Calculated properties

1. A15 SnTa3: GGA-PBE atomic volume 19 Å3/atom [lab value: volume 18.36 Å³/atom (diffraction)]
2. titanium chromium antimonide Ti5CrSb2 in No. 115: r2SCAN meta-GGA formation energy -0.4 eV per atom